crystal, symmetry, functional, result, measured
ordered Hf0.5Zr0.25Ti0.25O2, No. 111, PBEsol, cell parameter a 5.037 Å; c lattice constant 5.043 Å, -
KInTe2, No. 140, PBEsol, cell parameter a 8.535 Å; c lattice constant 7.254 Å; volumetric mass density 5.143 g/cm³; average distance from each atom to its closest neighbor 3.020 Å; closest atom–atom distance 2.818 Å, "a = 8.598, c = 7.312 Å (296 K, diffraction)"